First-principles data

Task: estimate the DFT-PBE result for the (11-20) facet of ordered Ta<sub>0.5</sub>Nb<sub>0.5</sub>C [P-6m2, No. 187] (thickness t = 4.6 Å).
Answer: workfunction 3.93 eV

Q: What does DFT-PBEsol give for the (100) facet of TiGeSb [P4/nmm, No. 129] (thickness t = 9.2 Å)?
A: The workfunction is 4.30 eV.

Q: What does DFT-PBEsol give for the (110) facet of γ-TiAl (thickness t = 12.0 Å)?
A: The workfunction is 4.15 eV.

Task: estimate the DFT-PBEsol result for the (100) facet of VNbO<sub>4</sub> [I-4m2, No. 119] (thickness t = 3.9 Å).
Answer: workfunction 4.61 eV

Q: What does DFT-PBE give for the (001) surface of NiH [Fm-3m] (9.3 Å film)?
A: The workfunction is 4.81 eV.

Task: estimate the DFT-r2SCAN result for the (11-20) facet of TiTaC<sub>2</sub> [R-3m, No. 166] (thickness t = 4.6 Å).
Answer: workfunction 3.99 eV

Q: What does DFT-PBEsol give for As substituting for S (site 1 of 5) in a sheet of Hf2Zr3S10 (5% As)?
A: The workfunction is 6.05 eV.

Task: estimate the DFT-PBE result for the (11-20) facet of Ge<sub>4</sub>SiC<sub>3</sub> [P3m1, No. 156] (thickness t = 6.7 Å).
Answer: workfunction 4.54 eV

Q: What does DFT (LDA) give for the (010) surface of InSe [Pnnm] (11.1 Å film)?
A: The workfunction is 4.48 eV.
In experiments on InSe (R3m), the work function is 4.5 eV ((001) face, XPS secondary-electron cutoff).

Task: estimate the revPBE result for the (11-20) surface of CoRhAl [P3m1] (5.4 Å film).
Answer: workfunction 4.34 eV

Q: What does DFT (LDA) give for a nanosheet of 2H-VS<sub>2</sub> [P6<sub>3</sub>/mmc, No. 194] (2-layer)?
A: The workfunction is 6.15 eV.

Q: What does DFT (LDA) give for the (110) facet of RuTi [Pm-3m, No. 221] (thickness t = 10.7 Å)?
A: The workfunction is 4.78 eV.

Q: What does DFT-r2SCAN give for a nanosheet of TiCrS<sub>4</sub> [P2/m, No. 10] (2-layer)?
A: The workfunction is 6.37 eV.

Task: estimate the optB88-vdW result for a (001)-oriented film of CoRu (t ≈ 12 Å, outermost Ru atoms replaced with Mn).
Answer: workfunction 4.49 eV

Task: estimate the DFT-PBE result for the (100) facet of AuCu<sub>2</sub>Sn [Ama2, No. 40] (thickness t = 8.9 Å).
Answer: workfunction 4.55 eV

Task: estimate the DFT-PBE result for the (001) surface of epsilon-FeSi [P213] (11.1 Å film) (remark: doubtful).
Answer: workfunction 4.56 eV